Computed values

Formula & Symmetry & System & Theory & Remark & Result & measured \\
\hline
CrN$_{16}$Ti$_7$Zn$_8$ & P1 & - & r2SCANh & the magnetic order is undecided & largest site-resolved magnetic moment 1.60 Bohr magnetons; magnetic polarization J 0.06 T; energy change from FM to the most stable non-FM ordering 0.0 meV per magnetic atom & - \\
Ag$_4$Al$_4$Sc$_3$ & Immm & - & DFT (r2SCAN) & - & enthalpy of formation -0.3 eV per atom & - \\
HfMn$_3$ & P3m1 & - & DFT (r2SCAN) & - & bulk modulus K 83 GPa & - \\
aluminum tantalate & Pbcn & (010) face, slab: large & the study of adsorption in HSE06 (starting from r2SCAN's structures) & - & E$_{ads}$ of OH (HSE06) 1.76 eV & - \\
C$_4$GaV$_8$ & C2/m & - & DFT (r2SCAN) & - & volume 11 Å³ per atom & - \\
Ba$_{17}$Cr$_{12}$RhS$_{36}$ & P1 & - & hybrid DFT (HSE06) & - & calculated band gap 1.4 eV & - \\
Ag8Mg16Ga7AlTe32 & I-42m & - & HSEsol & - & calculated band gap including spin-orbit coupling 1.92 eV; ρ 4.83 g/cm3; energy above the convex hull of competing phases 11 meV per atom & - \\
Cu2PSe4 & I-42m & (101) surface & DFT (r2SCAN) & - & energy of hydrogen adsorption with the regularized-restored SCAN (r²SCAN) functional -0.089 eV & - \\
In$_2$PbY & P4/mmm & (111) face & DFT (r2SCAN) & - & WF 3.9 eV & - \\
AgI$_4$LaO$_{12}$ & Cc & - & r2SCAN+rVV10 & - & calculated band gap 2.8 eV & - \\
MnNiSi & Pnma & - & r2SCAN+rVV10 & - & largest site-resolved magnetic moment 3.12 Bohr magnetons; magnetic polarization J 0.99 T; abs(P(E$_F$)) 1 %; energy change from FM to the most stable non-FM ordering 58 meV per magnetic atom & saturation moment per atom 0.8733 μB (saturation magnetization) \\
InNb$_3$O$_9$ & P2$_1$ & - & DFT (r2SCAN) & - & ρ 5.66 g/cm3; energy above the convex hull of competing phases 58 meV per atom; cohesive energy E$_c$ 6.29 eV per atom & - \\
Co$_8$Pt & I4/mmm & - & DFT (r2SCAN) & - & largest site-resolved magnetic moment 2.01 Bohr magnetons; magnetic polarization J 1.75 T; abs(P(E$_F$)) 62 %; energy change from FM to the most stable non-FM ordering 213 meV per magnetic atom & - \\
In$_2$OSc$_6$ & Fm$\bar{3}$m & - & DFT (r2SCAN) & - & ρ 4.73 g/cm3; energy above the convex hull of competing phases 24 meV per atom; cohesive energy E$_c$ 4.58 eV per atom; D(E$_F$) 0.72 per eV per atom & - \\
AlGa$_3$Mn$_3$Pd$_9$ & P4/mmm & - & DFT (r2SCAN) & - & calculated band gap 0.0 eV & - \\
BeO & F-43m & - & DFT (r2SCAN) & - & net magnetic moment μ 0.0 μB/atom & - \\
B20 manganese monogermanide & - & - & DFT (r2SCAN) & - & ρ 7.38 g/cm3; energy above the convex hull of competing phases 88 meV per atom; cohesive energy E$_c$ 3.62 eV per atom; D(E$_F$) 0.42 per eV per atom & - \\
Zr3Ga2 & P4/mbm & (101) surface & DFT (r2SCAN) & - & surface energy γ 2.0 J/m^2 & - \\
ScWOs & Imma & - & r2SCAN+rVV10 & - & bulk modulus K 227 GPa & - \\
mercury tungstate & C2/c & - & r2SCAN+rVV10 & - & enthalpy of formation -1.7 eV per atom & formation enthalpy -937 kJ/mol (298 K) \\
Li16Mn7MoTe8O48 & R3 & - & r2SCAN+U & - & largest site-resolved magnetic moment 2.68 Bohr magnetons; magnetic polarization J 0.35 T; energy change from FM to the most stable non-FM ordering 3 meV per magnetic atom & - \\
Ge$_3$NiSr$_2$ & P6/mmm & - & DFT (r2SCAN) & - & ρ 5.31 g/cm3; energy above the convex hull of competing phases -14 meV per atom; cohesive energy E$_c$ 3.93 eV per atom; D(E$_F$) 0.40 per eV per atom & - \\
HfN$_2$Zn & Pna2$_1$ & (100) face & DFT (r2SCAN) & - & surface energy γ 1.8 J/m^2 & - \\
Hf$_5$N$_6$Ta & C2/m & compare: mixture & DFT (LDA) & - & volume V calculated within the local density approximation (LDA) 10.98 Å³ per atom; E$_{form}$ calculated within the LDA -1.973 eV per atom & - \\